Computed values

DFT-PBE gives rutile O2Sn (P42/mnm, #136) (+2% biaxial strain in the (001) plane, other dimensions held) a mean distance to the nearest neighbour of 2.104 Å, a shortest distance from O to its first shell of neighbours of 2.104 Å and a longest distance from O to its first shell of neighbours of 2.144 Å.
PBE+D3(BJ) predicts that CdZn3S4 (Cm) (at 12 GPa) has a calculated smallest direct gap of 2.103 eV. In the lab, Cd0.25Zn0.75S (alloy, P63mc) shows a band gap of 3.2 eV (film, optical absorption).
SevenNet-l3i5 (machine-learned potential) gives A-type O3Sc2 an energy of formation of -3.4 eV/atom. When O3Sc2 (Ia-3) is measured, the formation enthalpy is -1908 kJ/mol (298 K, Kubaschewski thermochemical tables).
DFT-r2SCAN gives Ba3O12Sn2SrZr2 (I4mm, #107) a calculated smallest direct gap of 3.190 eV.